Simulation summary

the hafnium titanium selenide HfTi2Se6 (space group C2/m) (-1.6% biaxial strain parallel to (001)) was studied in MACE-MPA-0 (machine-learned potential), where its volume equals 23.9 Å³ per atom.
the niobium tungsten selenide NbWSe5 (space group P2_1/m) was studied in rev-vdW-DF2, where its volume equals 21.7 Å³ per atom.
Experimentally, unstrained MnPd3 (I4/mmm) has a volume of 14.83 Å³/atom (diffraction). D023 MnPd3 (-2% biaxial strain parallel to (100)) was studied in r²SCAN, where its volume equals 14.8 Å³ per atom.
the cesium magnesium iodide Cs2MgI4 (space group P2_1/m) was studied in PET-MAD-S 1.6+D3(BJ) (machine-learned potential), where its volume equals 46.9 Å³ per atom.
CS2 (space group Pbcn) (at 2 GPa) was studied in HSE06+D3, where its volume equals 23.2 Å³ per atom.
Within PBEsol, the thallium nickel aluminum fluoride TlNiAlF6 (space group P312) (+3.6% biaxial strain parallel to (0001)) is found to have a volume of 15.8 Å³ per atom.
HfAlGe (space group Cmcm) (+1.5% biaxial strain in the (001) plane) was studied in PBEsol, where its volume equals 17.8 Å³ per atom.
the barium scandium gold oxide Ba2ScAuO6 (space group Fm-3m) was studied in PBEsol, where its volume equals 13.5 Å³ per atom.
Al3SbO7 (space group R3m) was studied in PBEsol+D3(BJ), where its volume equals 11.1 Å³ per atom.
Mg2Hg3S4Se (space group Imm2) was studied in PBEsol, where its volume equals 24.9 Å³ per atom.
K2In2S3Te (space group C2) was studied in PBEsol, where its volume equals 31.2 Å³ per atom.
Within PBEsol, the ruthenium nickel aluminum silicide Ru2Ni3Al3Si2 (space group Amm2) (+3% biaxial strain parallel to (001)) is found to have a volume of 12.4 Å³ per atom.